Relaxed structures from a DFT study of Ru on Ce's site in CeO2 (Fm-3m)

They can include metastable forms and reference structures, such as a clean host or a free molecule. Learned potentials proposed many of the starting structures, and made any amorphous part.

A periodic cell (Ce19O40Ru, charge +3, net moment 1 μB), relaxed in HSE06 with forces of up to 0.15 eV/Å left:
60
Lattice="-2.7188 5.4377 8.1565 8.1565 5.4377 2.7188 -8.1565 5.4377 -2.7188" pbc="T T T"
O -7.228 6.339 -1.809
O -4.05 4.074 -1.309
O -4.289 6.789 -1.323
Ce -2.811 8.055 -0.073
Ce -5.436 5.343 0.04
Ce 0.001 5.444 -0.001
Ce -2.723 2.782 0.119
O -1.11 9.932 1.131
O -6.815 6.837 1.173
O 1.325 3.825 1.33
O -1.324 7.047 1.277
O -3.936 9.463 1.339
O -4.085 4.053 1.37
O -1.358 4.317 1.43
O 1.462 6.594 1.389
O -4.104 6.747 1.443
O 1.404 9.302 1.368
Ce 2.781 5.358 2.724
Ce 0.081 8.096 2.71
Ce -5.436 8.165 2.721
Ce -0.103 2.821 2.805
Ce -2.732 5.499 2.775
Ce -2.787 11.006 2.765
O -1.385 9.508 3.921
O -1.342 6.772 3.954
O 1.439 4.134 4.101
O 3.984 6.748 4.066
O 1.339 6.842 4.087
O -6.94 9.467 4.103
O -4.156 9.573 4.058
O 1.367 9.552 4.087
O -4.051 12.282 4.071
O -1.331 4.071 4.235
O -1.373 12.211 4.207
O -4.058 6.841 4.259
O -9.768 9.933 4.305
O 6.55 7.133 4.365
Ce 0.074 5.569 5.394
Ce 2.721 8.16 5.44
Ce -2.612 8.259 5.354
Ce -5.496 10.795 5.434
Ce 0.017 10.935 5.384
Ce -2.791 13.536 5.451
O -1.108 7.134 6.512
O -1.356 9.754 6.728
O 1.39 12.185 6.715
O 1.459 6.751 6.812
O -4.036 9.27 6.828
O 1.369 9.492 6.791
O 4.073 9.553 6.8
O -4.184 12.042 6.769
O -1.395 12.486 6.884
O -3.683 6.359 7.211
Ce 0.009 8.22 8.041
Ce 2.72 10.788 8.12
Ru -2.742 16.083 8.135
Ce 0.094 13.494 8.238
O 4.061 9.318 9.533
O 1.344 9.511 9.47
O 1.564 12.228 9.482

A periodic cell (Ce19O40Ru, charge +2, net moment 2 μB), relaxed in HSE06:
60
Lattice="-2.7188 5.4377 8.1565 8.1565 5.4377 2.7188 -8.1565 5.4377 -2.7188" pbc="T T T"
O -7.081 6.465 -1.599
O -4.22 6.825 -1.329
Ce -2.773 8.104 -0.087
Ce -5.415 5.349 0.049
Ce -2.724 2.765 0.082
O -0.906 9.994 0.932
O -6.804 6.855 1.233
O 1.294 3.852 1.329
O -4.095 4.043 1.327
O -1.332 7.074 1.321
O 3.969 4.109 1.356
O -1.373 4.319 1.42
O 1.415 6.592 1.366
O -4.09 6.75 1.435
O -3.9 9.477 1.35
O 1.65 9.218 1.597
Ce 2.751 5.393 2.73
Ce 0.089 8.144 2.709
Ce -5.435 8.152 2.719
Ce -2.739 10.974 2.711
Ce -0.084 2.788 2.796
Ce -2.723 5.51 2.76
O -1.4 9.506 3.89
O 1.439 4.132 4.1
O -1.34 6.792 4.056
O 1.326 6.84 4.088
O 3.998 6.751 4.065
O -6.939 9.464 4.083
O -4.152 9.56 4.065
O -4.069 12.267 4.061
O -1.324 4.065 4.234
O -4.068 6.849 4.215
O 1.343 9.572 4.173
O -1.377 12.208 4.172
O 6.583 7.125 4.32
O -9.826 9.793 4.387
Ce 0.039 5.504 5.425
Ce -2.664 8.222 5.365
Ce 2.711 8.157 5.435
Ce -5.471 10.815 5.428
Ce 0.003 10.931 5.408
Ce -2.81 13.539 5.434
O -1.33 9.629 6.712
O 4.095 9.571 6.698
O 1.379 12.176 6.727
O 1.374 6.757 6.796
O -1.339 6.878 6.759
O -4.008 9.29 6.817
O 1.372 9.465 6.841
O -6.677 9.555 6.804
O -4.131 12.024 6.79
O -1.377 12.41 6.85
O -3.845 6.454 7.101
Ru -2.58 5.589 8.021
Ce -0.01 8.181 8.111
Ce 2.691 10.769 8.111
Ce -2.711 10.868 8.152
Ce 0.073 13.514 8.246
O 3.823 9.21 9.261
O 1.498 12.257 9.483

A periodic cell (Ce19O40Ru, charge +1, net moment 3 μB), relaxed in HSE06:
60
Lattice="-2.7188 5.4377 8.1565 8.1565 5.4377 2.7188 -8.1565 5.4377 -2.7188" pbc="T T T"
O -6.839 6.397 -1.421
O -4.108 6.863 -1.348
Ce -2.73 8.125 -0.064
Ru 0.001 0.337 0.001
Ce -2.718 2.725 -0.003
Ce -5.413 5.365 0.024
Ce 0.001 5.412 0.001
O -1.002 9.935 1.003
O -1.202 1.571 1.223
O 1.309 3.861 1.342
O -4.091 4.008 1.306
O 1.366 6.57 1.339
O -6.799 6.88 1.325
O 3.965 4.148 1.393
O -1.381 4.244 1.435
O -4.083 6.737 1.399
O -1.353 7.011 1.382
O -3.922 9.467 1.379
O 1.658 9.14 1.655
Ce 2.745 5.421 2.735
Ce -2.724 5.491 2.732
Ce 0.083 8.143 2.726
Ce -5.436 8.153 2.72
Ce -2.691 10.896 2.676
Ce -0.001 2.75 2.767
O -1.411 9.475 3.912
O -1.381 12.199 4.008
O 1.426 4.145 4.087
O 4.146 6.744 4.084
O 1.385 6.85 4.081
O -4.074 6.88 4.115
O -6.951 9.468 4.059
O -4.143 9.583 4.071
O -4.101 12.287 4.076
O -1.306 4.036 4.245
O -1.336 6.761 4.15
O 1.332 9.589 4.197
O -9.873 9.934 4.436
Ce -2.715 8.189 5.391
Ce 2.719 8.17 5.438
Ce -5.462 10.858 5.423
Ce 0.008 10.929 5.426
Ce -2.799 13.58 5.432
Ce -0.025 5.46 5.48
O 4.107 9.589 6.68
O -1.337 9.681 6.723
O 1.294 6.744 6.793
O -4.026 9.297 6.815
O -6.682 9.586 6.765
O -4.083 12.007 6.819
O 1.366 12.175 6.759
O -1.363 12.449 6.776
O -4.033 6.394 6.862
O -1.515 7.008 6.935
O 1.374 9.446 6.851
Ce 2.696 10.802 8.134
Ce 0 8.162 8.162
Ce 0.013 13.563 8.223
O 3.781 9.139 9.221
O 1.391 12.3 9.505

A periodic cell (Ce19O40Ru), relaxed in HSE06 with forces of up to 0.11 eV/Å left:
60
Lattice="-2.7188 5.4377 8.1565 8.1565 5.4377 2.7188 -8.1565 5.4377 -2.7188" pbc="T T T"
O -4.127 4.074 -1.36
O -6.889 6.72 -1.445
O -4.126 6.802 -1.361
Ce -2.699 2.68 0.009
Ce -5.465 5.438 -0.043
Ce -0.016 5.438 0.001
Ce -2.698 8.196 0.009
O 1.362 4.062 1.349
O -6.803 6.796 1.315
O 1.361 6.815 1.348
O -1.286 9.595 1.282
O 1.268 9.593 1.273
O -4.081 4.075 1.385
O -1.363 4.061 1.374
O -4.082 6.802 1.386
O -1.362 6.814 1.374
O -4.047 9.517 1.365
Ce -0.006 2.68 2.686
Ce -2.744 5.438 2.724
Ce 2.712 5.439 2.732
Ru 8.144 5.44 2.72
Ce -5.451 8.158 2.719
Ce -0.006 8.196 2.685
Ce -2.691 10.876 2.702
O 6.872 6.718 4
O -1.371 9.514 4.043
O 1.353 9.518 4.034
O -1.372 12.238 4.042
O -1.374 4.076 4.114
O 1.372 4.074 4.067
O -4.098 6.797 4.122
O -1.375 6.8 4.115
O 1.372 6.802 4.066
O 4.11 6.797 4.085
O -6.853 9.517 4.071
O -4.116 9.513 4.089
O -4.117 12.239 4.089
O -9.616 9.593 4.154
Ce 2.706 8.156 5.437
Ce -5.46 10.875 5.426
Ce -0.001 10.876 5.431
Ce -0.053 5.438 5.456
Ce -2.741 8.116 5.471
Ce -2.74 13.636 5.47
O 1.303 6.798 6.79
O -4.105 9.499 6.806
O -1.383 9.499 6.784
O 1.335 9.513 6.771
O 4.058 9.517 6.841
O 1.335 12.239 6.771
O -4.106 12.253 6.807
O -1.383 12.252 6.784
O -4.014 6.72 6.885
O -1.46 6.72 6.875
Ce -0.045 8.114 8.148
Ce -0.045 13.637 8.147
Ce 2.724 10.876 8.197
O 1.382 9.514 9.518
O 1.383 12.238 9.517
O 4.142 9.595 9.603

A periodic cell (Ce19O40Ru, charge -1, net moment 3 μB), relaxed in HSE06:
60
Lattice="-2.7188 5.4377 8.1565 8.1565 5.4377 2.7188 -8.1565 5.4377 -2.7188" pbc="T T T"
O -6.669 6.932 -1.218
Ce -2.78 2.785 -0.006
Ce -5.493 5.438 -0.025
Ce -2.78 8.091 -0.005
O -1.389 4.071 1.337
O -1.389 6.804 1.336
O -4.095 4.074 1.359
O 1.331 4.113 1.355
O 4.054 4.067 1.365
O -6.818 6.794 1.414
O -4.096 6.802 1.359
O 1.331 6.763 1.355
O 4.054 6.809 1.365
O -4.092 9.509 1.376
O -1.368 9.524 1.35
O 1.489 9.382 1.501
Ce 0.058 2.722 2.71
Ce -2.719 5.439 2.72
Ce 2.721 5.438 2.713
Ru 7.148 5.438 2.718
Ce -5.444 8.161 2.731
Ce 0.058 8.154 2.71
Ce -2.77 10.876 2.773
O -9.373 9.388 3.936
O -1.375 4.089 4.025
O -1.374 6.788 4.025
O 1.364 4.069 4.069
O -4.099 6.795 4.089
O 1.364 6.807 4.069
O 4.064 6.804 4.095
O 6.788 6.789 4.069
O -6.738 9.523 4.088
O -4.048 9.521 4.075
O -1.359 9.514 4.072
O 1.339 9.519 4.134
O -4.049 12.23 4.074
O -1.359 12.238 4.073
Ce -2.648 8.141 5.438
Ce -5.418 10.876 5.436
Ce -0.011 10.876 5.442
Ce -2.648 13.61 5.439
Ce -0.023 5.438 5.464
Ce 2.712 8.153 5.45
O -1.217 6.926 6.654
O -4.089 6.787 6.804
O 1.419 6.791 6.807
O -6.757 9.535 6.795
O -4.077 9.501 6.792
O -1.377 9.543 6.797
O 1.35 9.522 6.81
O 4.057 9.519 6.808
O -6.757 12.216 6.795
O -1.376 12.209 6.796
O 1.35 12.229 6.81
O -4.077 12.251 6.792
Ce -2.732 10.876 8.148
Ce 2.649 10.876 8.105
Ce -0.039 8.116 8.158
Ce -0.039 13.635 8.158
O 4.067 9.527 9.522

A periodic cell (Ce19O40Ru, charge -2, net moment 2 μB), relaxed in HSE06 with forces of up to 0.15 eV/Å left:
60
Lattice="-2.7188 5.4377 8.1565 8.1565 5.4377 2.7188 -8.1565 5.4377 -2.7188" pbc="T T T"
O -6.679 6.933 -1.238
Ce -2.788 2.784 -0.001
Ce -5.502 5.437 -0.042
Ce -2.791 8.088 -0.001
O -4.105 4.082 1.338
O -1.398 4.068 1.339
O -4.107 6.795 1.34
O -1.398 6.804 1.339
O 4.011 4.022 1.418
O 1.314 4.118 1.352
O -6.815 6.789 1.388
O 1.314 6.761 1.353
O 4.013 6.856 1.418
O -4.091 9.511 1.401
O -1.38 9.521 1.374
O 1.478 9.384 1.48
Ce 0.06 2.722 2.704
Ce -2.716 5.438 2.722
Ce 2.724 5.439 2.716
Ru 7.132 5.438 2.727
Ce -5.446 8.157 2.736
Ce 0.059 8.157 2.703
Ce -2.776 10.875 2.783
O -9.354 9.385 3.92
O -1.347 4.095 4.022
O -4.04 6.841 4.043
O -1.349 6.786 4.021
O 1.373 4.067 4.066
O 1.369 6.809 4.065
O 4.063 6.805 4.121
O 6.773 6.788 4.097
O -6.728 9.536 4.085
O -4.045 9.53 4.092
O -1.356 9.513 4.078
O 1.34 9.521 4.107
O -4.042 12.219 4.091
O -1.354 12.241 4.078
Ce -2.643 8.146 5.437
Ce -5.42 10.876 5.443
Ce -0.003 10.875 5.449
Ce -2.643 13.605 5.437
Ce -0.006 5.439 5.462
Ce 2.711 8.158 5.455
O -1.194 6.929 6.637
O 1.433 6.781 6.803
O -6.766 9.543 6.785
O -4.086 9.509 6.794
O -1.397 9.546 6.805
O 1.3 9.473 6.761
O 4.117 9.472 6.764
O -6.768 12.207 6.785
O -4.087 12.243 6.795
O -1.397 12.203 6.802
O 1.298 12.281 6.76
O -4.038 6.833 6.856
Ce -0.036 8.12 8.148
Ce -2.745 10.876 8.146
Ce 2.68 10.877 8.127
Ce -0.037 13.631 8.148
O 4.113 9.479 9.576

A periodic cell (Ce19O40Ru, charge -3, net moment 1 μB), relaxed in HSE06:
60
Lattice="-2.7188 5.4377 8.1565 8.1565 5.4377 2.7188 -8.1565 5.4377 -2.7188" pbc="T T T"
O -6.669 6.941 -1.204
Ce -2.775 2.786 -0.01
Ce -5.476 5.445 -0.025
Ce -0.012 5.434 0.008
Ce -2.752 8.114 -0.01
O -4.086 4.08 1.342
O -1.239 9.525 1.344
O -1.396 4.069 1.356
O 1.315 4.111 1.373
O -4.135 6.749 1.406
O -6.823 6.79 1.411
O -1.331 6.754 1.4
O 1.355 6.765 1.357
O -4.189 9.51 1.372
O 1.54 9.369 1.511
Ce 0.047 2.729 2.719
Ce -2.728 5.441 2.721
Ce 2.724 5.439 2.704
Ru 7.118 5.444 2.708
Ce 0.059 8.142 2.721
Ce -5.442 8.16 2.727
Ce -2.748 10.877 2.751
O -9.376 9.381 3.945
O -1.394 4.097 4.037
O 6.823 6.844 4.022
O 4.015 6.858 4.035
O 1.319 4.071 4.077
O -4.099 6.786 4.095
O -1.391 6.782 4.06
O 1.337 6.797 4.067
O -6.759 9.53 4.083
O -4.093 9.464 4.141
O -1.316 9.467 4.131
O 1.353 9.523 4.124
O -4.104 12.29 4.106
O -1.323 12.281 4.12
Ce 2.715 8.155 5.44
Ce -5.412 10.876 5.429
Ce -0.013 10.87 5.444
Ce -2.656 13.598 5.442
Ce -0.038 5.436 5.472
Ce -2.665 8.14 5.454
O -1.236 6.91 6.684
O -6.802 12.168 6.728
O -4.102 6.807 6.783
O 1.398 6.791 6.775
O -6.731 9.524 6.783
O -4.059 9.501 6.825
O -1.371 9.538 6.825
O 1.349 9.52 6.783
O 4.049 9.527 6.777
O -4.015 12.203 6.765
O -1.351 12.201 6.82
O 1.353 12.231 6.798
Ce 2.655 10.88 8.095
Ce -0.039 8.108 8.16
Ce -0.03 13.633 8.162
O 1.289 9.556 9.452
O 4.098 9.576 9.453
O 1.347 12.256 9.493

A periodic cell (Ce19O40Ru, charge +4), relaxed in DD-RSH-CAM:
60
Lattice="-2.7188 5.4377 8.1565 8.1565 5.4377 2.7188 -8.1565 5.4377 -2.7188" pbc="T T T"
O -7.183 6.381 -1.764
O -3.984 4.102 -1.316
O -4.303 6.815 -1.32
Ce -2.84 8.035 -0.114
Ce 0.001 5.438 0.001
Ce -2.717 2.804 0.122
Ce -5.401 5.319 0.086
O -0.972 9.919 0.991
O -6.828 6.845 1.144
O 1.272 3.776 1.301
O -4.092 4.041 1.343
O -1.301 7.098 1.269
O -3.866 9.47 1.328
O 1.465 6.563 1.393
O -1.389 4.316 1.464
O -4.103 6.738 1.478
O 1.539 9.295 1.489
Ce 2.803 5.356 2.731
Ce 0.12 8.073 2.719
Ce -5.436 8.158 2.718
Ce -0.118 2.842 2.841
Ce -2.727 5.521 2.803
Ce -2.804 10.999 2.758
O -1.397 9.5 3.856
O -1.317 6.775 3.98
O 1.478 4.139 4.106
O 1.343 6.838 4.094
O 4.001 6.756 4.075
O -7.008 9.47 4.111
O -4.197 9.577 4.053
O -4.058 12.276 4.064
O 1.357 9.558 4.154
O -1.4 12.212 4.178
O -1.319 4.062 4.302
O -4.045 6.845 4.291
O 6.655 7.03 4.271
O -9.902 9.916 4.446
Ce -2.599 8.28 5.317
Ce 0.087 5.563 5.398
Ce 2.72 8.158 5.439
Ce -5.519 10.794 5.43
Ce 0.013 10.959 5.355
Ce -2.836 13.514 5.44
O -1.217 7.027 6.607
O 4.082 9.558 6.726
O -1.327 9.752 6.693
O 1.387 12.178 6.68
O 1.44 6.755 6.803
O 1.376 9.478 6.815
O -4.183 12.007 6.766
O -3.986 9.216 6.856
O -1.417 12.534 6.889
O -3.699 6.387 7.196
Ce 0 8.24 8.037
Ce 2.683 10.757 8.071
Ru -2.722 16.294 8.151
Ce 0.121 13.472 8.275
O 3.909 9.304 9.395
O 1.27 9.539 9.474
O 1.585 12.252 9.477

A periodic cell (Ce19O40Ru, charge +3, net moment 1 μB), relaxed in DD-RSH-CAM with forces of up to 0.17 eV/Å left:
60
Lattice="-2.7188 5.4377 8.1565 8.1565 5.4377 2.7188 -8.1565 5.4377 -2.7188" pbc="T T T"
O -7.241 6.32 -1.829
O -4.022 4.12 -1.327
O -4.295 6.834 -1.311
Ce -2.817 8.057 -0.075
Ce -5.425 5.333 0.049
Ce 0 5.447 0
Ce -2.711 2.789 0.102
O -1.09 9.934 1.108
O -6.812 6.852 1.151
O 1.303 3.785 1.322
O -4.1 4.022 1.34
O -1.317 7.08 1.271
O -3.912 9.444 1.349
O -1.372 4.335 1.431
O 1.453 6.565 1.394
O 1.463 9.279 1.425
O -4.106 6.721 1.46
Ce 2.783 5.359 2.729
Ce 0.081 8.087 2.709
Ce -5.435 8.165 2.721
Ce -0.106 2.816 2.811
Ce -2.735 5.5 2.776
Ce -2.783 11.005 2.764
O -1.398 9.473 3.904
O -1.344 6.737 3.954
O 1.467 4.155 4.105
O 3.976 6.726 4.067
O 1.325 6.865 4.099
O -6.965 9.449 4.095
O -4.184 9.596 4.055
O 1.358 9.574 4.124
O -4.034 12.307 4.061
O -1.369 12.177 4.21
O -1.314 4.034 4.252
O -4.06 6.861 4.273
O -9.798 9.935 4.319
O 6.549 7.138 4.364
Ce 0.072 5.567 5.397
Ce 2.721 8.159 5.442
Ce -2.608 8.254 5.35
Ce -5.496 10.799 5.432
Ce 0.024 10.935 5.384
Ce -2.785 13.53 5.452
O -1.105 7.14 6.512
O -1.341 9.774 6.728
O 1.396 12.16 6.699
O 1.469 6.729 6.813
O -4.011 9.242 6.835
O 1.387 9.462 6.826
O 4.084 9.576 6.772
O -4.176 12.025 6.765
O -1.401 12.52 6.892
O -3.707 6.361 7.193
Ce 0.002 8.226 8.056
Ce 2.712 10.787 8.112
Ru -2.765 16.108 8.113
Ce 0.097 13.5 8.248
O 4.025 9.316 9.502
O 1.327 9.556 9.49
O 1.564 12.274 9.472

A periodic cell (Ce19O40Ru, charge +2, net moment 2 μB), relaxed in DD-RSH-CAM:
60
Lattice="-2.7188 5.4377 8.1565 8.1565 5.4377 2.7188 -8.1565 5.4377 -2.7188" pbc="T T T"
O -7.072 6.457 -1.613
O -4.233 6.862 -1.309
Ce -2.781 8.102 -0.094
Ce -2.724 2.772 0.074
Ce -5.418 5.341 0.055
O -0.888 10.017 0.92
O -6.796 6.879 1.207
O 1.282 3.813 1.323
O -4.11 4.014 1.308
O -1.321 7.112 1.306
O 3.961 4.145 1.359
O -1.382 4.348 1.417
O 1.417 6.558 1.375
O -3.871 9.457 1.357
O -4.095 6.725 1.463
O 1.66 9.188 1.617
Ce 2.754 5.388 2.735
Ce 0.086 8.13 2.713
Ce -5.436 8.151 2.723
Ce -2.75 10.984 2.718
Ce -0.087 2.782 2.799
Ce -2.731 5.509 2.763
O -1.416 9.461 3.877
O -1.356 6.745 4.047
O -4.045 12.296 4.047
O 1.462 4.161 4.108
O 3.975 6.73 4.061
O 1.302 6.866 4.106
O -6.96 9.438 4.078
O -4.172 9.584 4.066
O -1.305 4.019 4.246
O -4.08 6.874 4.237
O 1.34 9.595 4.193
O -1.368 12.163 4.18
O 6.563 7.143 4.337
O -9.821 9.818 4.378
Ce 0.043 5.505 5.426
Ce -2.664 8.222 5.358
Ce 2.711 8.159 5.436
Ce -5.474 10.812 5.423
Ce 0.01 10.935 5.408
Ce -2.801 13.535 5.439
O -1.328 6.906 6.743
O 4.096 9.594 6.684
O -1.326 9.664 6.714
O 1.382 12.149 6.701
O 1.395 6.73 6.803
O -4.004 9.258 6.826
O -6.678 9.595 6.797
O -4.127 11.996 6.779
O 1.384 9.435 6.862
O -1.385 12.453 6.86
O -3.834 6.452 7.099
Ru -2.576 5.594 8.018
Ce -0.012 8.188 8.115
Ce 2.694 10.765 8.109
Ce -2.712 10.867 8.152
Ce 0.075 13.517 8.25
O 3.807 9.189 9.249
O 1.515 12.296 9.466

A periodic cell (Ce19O40Ru, charge +1, net moment 3 μB), relaxed in DD-RSH-CAM with forces of up to 0.20 eV/Å left:
60
Lattice="-2.7188 5.4377 8.1565 8.1565 5.4377 2.7188 -8.1565 5.4377 -2.7188" pbc="T T T"
O -6.84 6.375 -1.422
O -4.121 6.907 -1.332
Ce -2.727 8.129 -0.069
Ru 0.001 0.344 0
Ce -2.72 2.729 -0.002
Ce -5.415 5.361 0.023
Ce 0.001 5.409 0.001
O -1.003 9.969 1.005
O -1.206 1.607 1.224
O -4.095 3.956 1.305
O -6.788 6.928 1.305
O 1.312 3.82 1.351
O 3.97 4.194 1.388
O -1.376 4.295 1.426
O 1.372 6.533 1.352
O -4.083 6.69 1.417
O -1.345 7.065 1.368
O -3.919 9.416 1.383
O 1.666 9.115 1.669
Ce 2.744 5.421 2.737
Ce -2.723 5.5 2.728
Ce -5.437 8.141 2.72
Ce 0.083 8.133 2.731
Ce -2.706 10.895 2.688
Ce -0.015 2.744 2.77
O -1.419 9.415 3.904
O -1.366 12.135 4.017
O 1.425 4.195 4.1
O -1.349 6.697 4.142
O 4.126 6.693 4.067
O -4.085 6.928 4.134
O 1.363 6.892 4.103
O -6.954 9.417 4.056
O -4.142 9.631 4.058
O -4.078 12.329 4.055
O 1.337 9.64 4.2
O -1.298 3.977 4.253
O -9.872 9.967 4.435
Ce -2.703 8.182 5.388
Ce 2.72 8.176 5.439
Ce -5.461 10.859 5.419
Ce 0.007 10.937 5.43
Ce -2.8 13.57 5.426
Ce -0.009 5.456 5.469
O 4.101 9.642 6.677
O -1.341 9.732 6.732
O 1.366 12.127 6.742
O 1.312 6.693 6.81
O -4.028 9.257 6.806
O -6.687 9.632 6.77
O -4.088 11.97 6.806
O -1.372 12.503 6.789
O -4.034 6.373 6.862
O -1.512 7.043 6.935
O 1.379 9.393 6.852
Ce 2.698 10.797 8.134
Ce 0.003 8.166 8.161
Ce 0.01 13.566 8.226
O 3.774 9.114 9.207
O 1.405 12.346 9.49

A periodic cell (Ce19O40Ru), relaxed in DD-RSH-CAM:
60
Lattice="-2.7188 5.4377 8.1565 8.1565 5.4377 2.7188 -8.1565 5.4377 -2.7188" pbc="T T T"
O -4.131 4.075 -1.358
O -6.889 6.72 -1.444
O -4.131 6.801 -1.36
Ce -2.701 2.679 0.007
Ce -5.469 5.438 -0.038
Ce -0.011 5.439 0
Ce -2.701 8.197 0.007
O -6.806 6.797 1.316
O -1.29 9.592 1.281
O 1.268 9.594 1.274
O -4.081 4.076 1.388
O -1.362 4.063 1.375
O 1.363 4.063 1.35
O -4.081 6.801 1.388
O -1.362 6.813 1.375
O 1.363 6.814 1.351
O -4.047 9.517 1.364
Ce -0.005 2.678 2.687
Ce -2.744 5.438 2.728
Ce 2.715 5.438 2.732
Ru 8.14 5.439 2.719
Ce -5.451 8.157 2.719
Ce -0.005 8.199 2.687
Ce -2.692 10.875 2.701
O 6.869 6.72 3.999
O -1.373 9.512 4.039
O 1.351 9.517 4.035
O -1.374 12.241 4.039
O -1.371 4.074 4.116
O 1.373 4.075 4.069
O -4.095 6.797 4.122
O -1.371 6.803 4.117
O 1.374 6.801 4.068
O 4.11 6.797 4.083
O -6.854 9.518 4.073
O -4.119 9.512 4.089
O -4.119 12.238 4.088
O -9.612 9.593 4.156
Ce 2.706 8.156 5.438
Ce -5.46 10.876 5.424
Ce 0 10.876 5.429
Ce -0.055 5.438 5.455
Ce -2.74 8.116 5.47
Ce -2.74 13.636 5.47
O 1.301 6.796 6.792
O -4.107 9.502 6.806
O -1.382 9.5 6.781
O 1.337 9.513 6.769
O 4.061 9.517 6.841
O 1.336 12.239 6.769
O -4.108 12.25 6.807
O -1.382 12.251 6.78
O -4.014 6.722 6.881
O -1.457 6.72 6.877
Ce -0.045 8.117 8.149
Ce -0.045 13.635 8.148
Ce 2.724 10.875 8.196
O 1.385 9.512 9.515
O 1.386 12.239 9.514
O 4.143 9.593 9.599

A periodic cell (Ce19O40Ru, charge -1, net moment 3 μB), relaxed in DD-RSH-CAM:
60
Lattice="-2.7188 5.4377 8.1565 8.1565 5.4377 2.7188 -8.1565 5.4377 -2.7188" pbc="T T T"
O -6.655 6.943 -1.208
Ce -2.784 2.792 -0.005
Ce -5.495 5.438 -0.027
Ce -2.784 8.084 -0.005
O -1.387 4.072 1.338
O -1.387 6.803 1.337
O -4.091 4.072 1.357
O 1.329 4.114 1.353
O 4.052 4.069 1.367
O -6.817 6.793 1.416
O -4.092 6.804 1.357
O 1.33 6.762 1.353
O 4.052 6.808 1.367
O -4.096 9.51 1.377
O -1.375 9.524 1.354
O 1.503 9.371 1.512
Ce 0.062 2.723 2.711
Ce -2.716 5.439 2.725
Ce 2.723 5.438 2.709
Ru 7.134 5.438 2.72
Ce -5.444 8.163 2.729
Ce 0.061 8.153 2.71
Ce -2.777 10.876 2.781
O -9.362 9.379 3.927
O -1.38 4.093 4.026
O -1.38 6.784 4.026
O 1.361 4.065 4.063
O -4.101 6.797 4.088
O 1.361 6.811 4.062
O 4.06 6.804 4.095
O 6.78 6.789 4.072
O -6.735 9.522 4.085
O -4.05 9.525 4.072
O -1.36 9.511 4.079
O 1.339 9.521 4.135
O -4.05 12.227 4.071
O -1.36 12.24 4.08
Ce -2.645 8.139 5.44
Ce 2.712 8.152 5.448
Ce -5.417 10.876 5.432
Ce -0.009 10.876 5.443
Ce -2.644 13.612 5.441
Ce -0.027 5.438 5.464
O -1.205 6.935 6.645
O -4.097 6.786 6.805
O 1.422 6.792 6.804
O -6.752 9.536 6.793
O -4.075 9.501 6.791
O -1.376 9.544 6.799
O 1.352 9.524 6.808
O 4.055 9.517 6.807
O -6.751 12.215 6.793
O -1.375 12.208 6.799
O 1.352 12.227 6.809
O -4.076 12.251 6.791
Ce -2.73 10.876 8.147
Ce 2.643 10.876 8.1
Ce -0.04 8.115 8.159
Ce -0.041 13.636 8.158
O 4.059 9.527 9.523

A periodic cell (Ce19O40Ru, charge -2, net moment 2 μB), relaxed in DD-RSH-CAM with forces of up to 0.13 eV/Å left:
60
Lattice="-2.7188 5.4377 8.1565 8.1565 5.4377 2.7188 -8.1565 5.4377 -2.7188" pbc="T T T"
O -6.67 6.938 -1.231
Ce -2.791 2.791 -0.004
Ce -5.501 5.437 -0.045
Ce -2.792 8.085 -0.003
O -4.103 4.079 1.334
O -1.398 4.071 1.339
O 1.308 4.117 1.35
O -4.104 6.799 1.337
O -1.398 6.802 1.339
O 1.309 6.761 1.35
O 3.999 4.017 1.425
O -6.815 6.787 1.385
O 4 6.859 1.425
O -4.096 9.513 1.4
O -1.38 9.524 1.382
O 1.489 9.379 1.486
Ce 0.062 2.724 2.702
Ce -2.708 5.438 2.723
Ce 2.719 5.439 2.708
Ru 7.133 5.438 2.748
Ce -5.447 8.159 2.734
Ce 0.064 8.154 2.702
Ce -2.783 10.875 2.784
O -9.347 9.378 3.912
O -1.345 4.1 4.025
O -4.03 6.847 4.035
O -1.347 6.782 4.023
O 1.371 4.063 4.062
O 1.369 6.809 4.062
O 4.059 6.803 4.118
O 6.773 6.788 4.103
O -6.724 9.538 4.082
O -4.047 9.534 4.088
O -1.359 9.511 4.086
O 1.341 9.523 4.106
O -4.044 12.213 4.086
O -1.357 12.244 4.087
Ce -2.64 8.145 5.44
Ce -5.419 10.877 5.439
Ce -0.002 10.875 5.448
Ce -2.643 13.607 5.44
Ce -0.01 5.439 5.466
Ce 2.711 8.153 5.452
O -1.188 6.933 6.631
O 1.436 6.781 6.801
O -6.762 9.541 6.781
O -4.09 9.509 6.793
O -1.398 9.546 6.808
O 1.29 9.466 6.753
O 4.126 9.465 6.755
O -6.764 12.209 6.782
O -4.091 12.246 6.794
O -1.399 12.201 6.805
O 1.289 12.287 6.753
O -4.027 6.832 6.871
Ce -0.042 8.115 8.147
Ce -2.744 10.875 8.143
Ce 2.677 10.877 8.122
Ce -0.043 13.636 8.147
O 4.127 9.482 9.591
